First-principles data

Na2CrO4 in Fd-3m | DFT (r2SCAN) | ΔHf: -2.04 eV atom⁻¹ [experiment: Na2CrO4 (Cmcm): formation enthalpy -317.6 kcal/mol (298 K)]
GdNbN2S in P3m1 | DFT-PBE | ΔHf: -1.31 eV atom⁻¹
PbSe in I4/m | r2SCAN+rVV10 | ΔHf: -0.54 eV atom⁻¹ [experiment: PbSe (Fm-3m): formation enthalpy -24.6 kcal/mol (298 K)]
Mg2Co3Ni in Cmcm | DFT (r2SCAN) | ΔHf: -0.02 eV atom⁻¹
scandium oxide (Sc2O3) in Immm, spin polarisation off | r2SCAN+U | ΔHf: -3.87 eV atom⁻¹ [experiment: Sc2O3 (Ia-3): formation enthalpy -1906.7 kJ/mol (298 K)]
Ba5W2O11 in P1 | DFT (r2SCAN) | ΔHf: -2.89 eV atom⁻¹
Ta3N4 in I-43d | DFT-PBE | ΔHf: -0.66 eV atom⁻¹
FrFeMo2O8 in P-3 | r2SCAN+U | ΔHf: -1.98 eV atom⁻¹
Ni2(OH)4·H2O in P1 | r2SCAN+rVV10 | ΔHf: -1.07 eV atom⁻¹
MgMn3Fe3SiP3 in P-6m2 | DFT-PBE | ΔHf: -0.52 eV atom⁻¹
KAg2Bi in Cmmm | DFT (r2SCAN) | ΔHf: 0.05 eV atom⁻¹
orthorhombic chromium monoboride, spin polarisation off | DFT (r2SCAN) | ΔHf: -0.41 eV atom⁻¹ [experiment: CrB (orthorhombic, Cmcm): formation enthalpy -78.9 kJ/mol (298 K)]
Rh2F13 in P-1 | DFT (r2SCAN) | ΔHf: -1.28 eV atom⁻¹
Rb2PbO3 in Cmc21 | r2SCAN+rVV10 | ΔHf: -1.40 eV atom⁻¹
α-PbF2 in Pnma | DFT (r2SCAN) | ΔHf: -2.56 eV atom⁻¹ [experiment: formation enthalpy -2.294 eV/atom (orthorhombic)]
Rh7B3 in P63mc | DFT (r2SCAN) | ΔHf: -0.27 eV atom⁻¹
Lu2CdS4 in Fd-3m | DFT (r2SCAN) | ΔHf: -1.92 eV atom⁻¹
Na2NiTcO4 in P2/m | r2SCAN+U | ΔHf: -1.72 eV atom⁻¹
erbium chloride (ErCl3) in C2/m | DFT (r2SCAN) | ΔHf: -2.62 eV atom⁻¹ [experiment: formation enthalpy -231.8 kcal/mol (298 K, solution calorimetry)]
inverse spinel Mn2FeO4 in Imma | DFT-PBE | ΔHf: -1.46 eV atom⁻¹
NaCoF3 in P21/m | r2SCAN+U | ΔHf: -2.61 eV atom⁻¹
NaLiCl2 in I-42d | DFT (r2SCAN) | ΔHf: -2.02 eV atom⁻¹
lithium arsenate (Li3AsO4) in I-42m | DFT (r2SCAN) | ΔHf: -2.07 eV atom⁻¹ [experiment: Li3AsO4 (Pmn21): formation enthalpy -1702 kJ/mol (298 K, Barin's thermochemical tables)]
SrNiIrSb2 in P4/nmm | DFT (r2SCAN) | ΔHf: -0.58 eV atom⁻¹
Li2Mn2O5 in P-1 | DFT (r2SCAN) | ΔHf: -2.14 eV atom⁻¹
Li5Cr2H13 in C2/m | DFT (r2SCAN) | ΔHf: -0.24 eV atom⁻¹
K2LiVO4 in C2221 | DFT (r2SCAN) | ΔHf: -2.42 eV atom⁻¹
rhombohedral BiAlO3 in R3c | optB86b-vdW | ΔHf: -2.27 eV atom⁻¹
CeRh3B2 in P6/mmm | DFT (r2SCAN) | ΔHf: -0.76 eV atom⁻¹
LiSrAuGe in P3m1 | DFT-PBE | ΔHf: -0.29 eV atom⁻¹
Lu2NbO5(OH) in P-1 | DFT (r2SCAN) | ΔHf: -3.16 eV atom⁻¹
HfCo5 in P6/mmm | DFT-PBE | ΔHf: -0.12 eV atom⁻¹